Within LDA, ZnGeN2 (P3m1) is found to have a volume of 11 Å³/atom. In experiments on ZnGeN2 (Pna21), the volume is 11.40 Å³/atom (diffraction).

Within PBE, ZnBe5O6 (Cm) is found to have a volume of 8 Å³/atom.

Within SevenNet-0+D3(BJ) (machine-learned potential), ordered PbZr0.5Ti0.5O3 (P4/mmm) is found to have a volume of 14 Å³/atom.

TiSSe (P3m1) was studied in PBE+D3(BJ), where its volume equals 19 Å³/atom.

Within r2SCAN, TaAlO4 (Cmmm) (at 9 GPa) is found to have a volume of 10 Å³/atom. Experimentally, TaAlO4 (C2/m) at ambient pressure has a volume of 11.73 Å³/atom (diffraction).

Within PBE, Hg2AsCl (R3m) is found to have a volume of 32 Å³/atom.

Within PBE, TaNb3Bi4 (Pmm2) (-1% uniaxial strain along [001]) is found to have a volume of 23 Å³/atom.

ordered Hf0.5Zr0.5O2 (Cmmm) was studied in PW91, where its volume equals 13 Å³/atom.

Within PW91, lanarkite (Pb2SO5) (+1% biaxial strain in the (001) plane) is found to have a volume of 16 Å³/atom. Experiment gives unstrained Pb2SO5 (C2/m) a volume of 15.61 Å³/atom (diffraction).

ordered In0.5Al0.5P (P3m1) (-1% biaxial strain in the (11-20) plane) was studied in GFN1-xTB (tight binding), where its volume equals 24 Å³/atom.

h-ScN was studied in SevenNet-0 (machine-learned potential), where its volume equals 13 Å³/atom. In the lab, ScN (Fm-3m) shows a volume of 11.46 Å³/atom (diffraction).

Within r2SCAN, PdCs2C2 (P-3m1) is found to have a volume of 30 Å³/atom. In the lab, it shows a volume of 29.02 Å³/atom (diffraction).

calcite LuBO3 (R-3c) (-1% biaxial strain in the (0001) plane) was studied in CHGNet 0.3.0 (machine-learned potential), where its volume equals 11 Å³/atom. As measured, unstrained LuBO3 (R-3c) has a volume of 11.31 Å³/atom (diffraction).

Within PBE, ordered Ba0.5Sr0.5MnO3 (P-6m2) (+1.2% uniaxial strain along [1-100]) (remark: not the ground state) is found to have a volume of 14 Å³/atom.

2H-Ag (+1.5% biaxial strain in the (0001) plane) was studied in PBE, where its volume equals 18 Å³/atom. In the lab, unstrained Ag (P63/mmc) shows a volume of 17.81 Å³/atom (diffraction).

ordered Ga0.75Al0.25Te0.125Se0.875 (P3m1) (-1% biaxial strain in the (10-10) plane) was studied in SevenNet-l3i5+D3(BJ) (machine-learned potential), where its volume equals 25 Å³/atom.

TaW2Mo (C2/m) (C2/m order with 44% unlike pairs) was studied in r2SCAN, where its volume equals 16 Å³/atom.

Within PBE+D3(BJ), In4Te2SeS (P3m1) is found to have a volume of 32 Å³/atom.

ZnNi2C (Fm-3m) was studied in revPBE, where its volume equals 10 Å³/atom.

Cu5AuCl6 (P3m1) was studied in PBEsol, where its volume equals 19 Å³/atom.

Within rev-vdW-DF2, TiNbCN (P4/mmm) is found to have a volume of 10 Å³/atom.

In3P2As (P3m1) (P3m1 order with 33% unlike pairs) was studied in GFN1-xTB (tight binding), where its volume equals 27 Å³/atom.

ordered Mg0.5Zn0.5Te (P-4m2) was studied in SevenNet-0 (machine-learned potential), where its volume equals 32 Å³/atom.

Tl2BiAsSnS6 (P3) was studied in LDA, where its volume equals 25 Å³/atom.